SCAN predicts that USi3 (space group Pm-3m) has a total magnetic moment per atom of 0.00 Bohr magnetons per atom. BLYP gives zinc-blende aluminium arsenide (space group F-43m) a zone-center transverse-optic mode frequency ωTO of 333 cm^-1. Experimentally, it has a zone-centre TO phonon of 361 cm⁻¹. PBEsol gives brucite Mg(OH)2 (space group P-3m1) an atomic volume of 7.9 Å3/atom. Measurements on Mg(OH)2 (P-3m1) find a volume of 8.15 Å³/atom (diffraction). revTPSS predicts that chalcopyrite AgFeSe2 (space group I-42d) has an E_f of -0.05 eV per atom. r²SCANh predicts that trirutile zinc tantalate has an ion-clamped dielectric constant of 4.79. optB88-vdW predicts that calcium zinc oxysulfide (CaZnOS) (space group P6_3mc) has a lattice parameter along the a axis of 3.757 Å and a lattice constant c of 11.399 Å. As measured, it has a = 3.757, c = 11.404 Å. DD-RSH-CAM with spin-orbit coupling gives defect chalcopyrite zinc gallium sulfide (space group I-4) (on the r2SCAN structure) a calculated bandgap of 4.12 eV. rev-vdW-DF2 predicts that dipotassium disilicate (K2Si2O5) (space group Cc) has an atomic volume of 15.3 Å3/atom. In experiments on it, the volume is 15.15 Å³/atom (150 K, diffraction). PBEsol gives Hg3AsS4Br (space group P6_3mc) a calculated bandgap of 1.42 eV. In the lab, it shows a band gap of 2.43 eV (optical absorption). RPBE gives CsCdInTe3 (space group C2/c) a lattice parameter along the a axis of 13.148 Å, a lattice constant b of 13.148 Å, a lattice constant c of 25.490 Å and an angle between the a and c axes of 97.41 °. revPBE gives rock-salt PbSe (space group Fm-3m) a lattice parameter along the a axis of 6.274 Å. Experimentally, it has a = 6.127 Å (NaCl type, 300 K). optB88-vdW gives PbAlO(BO3) (space group Pnma) an E_f of -2.56 eV per atom.